Simulation summary

compound, symmetry, case, functional, remark, result, experiment
BaPb2F6, Immm, -, r2SCAN0, -, calculated minimum direct energy gap 7.317 eV, -
WAl3, Pm-3m, on the lattice of TiAl3, GGA-PBEsol, without LO-TO splitting, maximum zone-center phonon frequency (no LO-TO splitting) 334 1/cm, -
Cu₂HOCl, P4mm, -, GW (G₀W₀@HSE06), -, calculated minimum direct energy gap 2.472 eV, -
Zn5S4Se, R3m, -, DFT-LDA, -, electron effective mass m* 0.15 m₀, -
BaSrZnMoO6, F-43m, -, r²SCAN, -, heat of formation -2.6 eV/atom, -
C54 TiSi₂, Fddd, "(010) plane strained biaxially by +2%, remaining dimensions unchanged", r²SCAN, -, density of electronic states g(E) within roughly 0.2 eV on either side of the Fermi level 0.360 states/eV per atom; directionally averaged bare plasma frequency 5.193 eV; direction-averaged resistivity scaling figure of merit (ρ0λ) 12.39 10⁻¹⁶ Ω m²; ΔE vs. the undeformed cell 15.75 meV/atom; mean in-plane stress σ∥ (positive = tensile) 8.462 GPa, unstrained TiSi2 (Fddd): plasma energy 4.2 eV (optical)
3R-MoS₂, -, +2.4% [11̄00]/[0001] shear strain, rVV10, -, lowest zone-center optical phonon frequency (negative if imaginary) 268.5 1/cm, -
NaKH₂, R3m, -, SevenNet-0 (machine-learned potential), -, lowest zone-center optical phonon frequency (negative if imaginary) 24.79 1/cm, -
Pt2AgGa, P4/mmm, -, r²SCAN, -, heat of formation -0.4 eV/atom, -
Cu₂ZnSnSe₃S, Cm, with the lattice vectors of Cu₂CdSnSe₃S, HSE, -, calculated minimum direct energy gap 0.690 eV, "Cu2ZnSn(S0.25Se0.75)4 (alloy, kesterite, I-4): optical gap 1.1 eV (film, solar cell absorber, S/(S+Se) ratio by EDS, external quantum efficiency)"
Ag2CdGeSeTe3, Cm, +2% uniaxial strain along [100], optB88-vdW, -, calculated band gap 0.0 eV, -
RbIrF₆, R3̄m, -, HSE, -, maximum local spin moment 1.394 Bohr magnetons, -
NbTe₂, R3m, -, vdW-DF3-opt2, -, density of electronic states g(E) within roughly 0.2 eV on either side of the Fermi level 0.952 states/eV per atom; average vF 2.487 10⁵ m/s, -
Mg₃Si₂, P4/mbm, -, r2SCAN+SOC, -, average volume per atom 19 Å3/atom, -
Ba₂AuO₂Br, R3̄m, -, BEEF-vdW, -, incompressibility 37 GPa, -
TaNbCo₄Al₆, I4/mmm, "(100) plane strained biaxially by +1%, remaining dimensions unchanged", PET-OMAD-S (machine-learned potential), without LO-TO splitting, maximum zone-center phonon frequency (no LO-TO splitting) 376 1/cm, -
K₃Cu₃P₂, R3̄m, under 2 GPa pressure, PET-OMat-S+D3(BJ) (machine-learned potential), -, average volume per atom 21 Å3/atom, K3Cu3P2 (R-3m) at ambient pressure: volume 23.53 Å³/atom (diffraction)
Li₂GaRhO₄, P2/m, with the lattice vectors of Li₂InRhO₄, GGA-PBEsol, -, mean high-frequency relative permittivity 5.365; direction-averaged n(0) 2.316, -
zinc-blende BeSe, F4̄3m, under 5 GPa pressure, r²SCAN, -, mean high-frequency relative permittivity 5.644; direction-averaged n(0) 2.376; birefringence Δn (ne − no) 0.000, BeSe (F-43m) at ambient pressure: electronic permittivity 6.1
Mn5Ga, Cmmm, -, GGA-PBEsol, -, heat of formation -0.1 eV/atom, -
Sc₄NiIr₃, I4/mmm, -, PET-OMat-S (machine-learned potential), -, incompressibility 145 GPa, -
AuAg₂In, F222, -, HISS, doubtful: it relaxed to a cell whose proportions differ from the given one's by over 8%, density of electronic states g(E) within roughly 0.4 eV on either side of the Fermi level 0.242 states/eV per atom, -
In₂BAl₂Sb₅, Imm2, -, SCAN+rVV10, -, heat of formation 0.0 eV/atom, -
SOBr₂, P2₁/m, -, r2SCAN+D3(BJ)-ATM, -, heat of formation -0.6 eV/atom, -
PtAu, P4/mmm, "SL with (m, n) = (3, 3)", WC+SOC, -, calculated band gap 0.0 eV, "Au0.5Pt0.5 (alloy): band gap 0 eV (metallic, no gap)"
Rb2NaLiSe2, P-4m2, -, GGA-PBEsol, without LO-TO splitting, maximum zone-center phonon frequency (no LO-TO splitting) 282 1/cm, -
CsRbPdH₄, P4̄n2, -, r²SCAN, -, static εr 6, -
YNbO₄, I4₁/amd, with the lattice vectors of YVO₄, HSE, -, calculated minimum direct energy gap 5.853 eV, "unstrained YNbO4 (C2/c): band gap 4.1 eV (powder, absorption edge and luminescence excitation)"
HfPd₂Ag, I4/mmm, -, GGA-PBEsol, -, average volume per atom 16 Å3/atom, -
ScCu₄Cd, F4̄3m, -, PET-OMAD-S (machine-learned potential), without LO-TO splitting, maximum zone-center phonon frequency (no LO-TO splitting) 306 1/cm, -
CoFe₂Cu₂, P2/m, -, AM05, doubtful: it includes the strain energy of another functional's geometry, "energy of mixing ΔE_mix (reference states: CoCu₄ and CoFe₄, both in space group R3̄m) 79.8 meV/atom", -
WMo₃Se₈, P6̄m2, -1.5% [112̄0] uniaxial strain, rVV10, -, average volume per atom 21 Å3/atom, -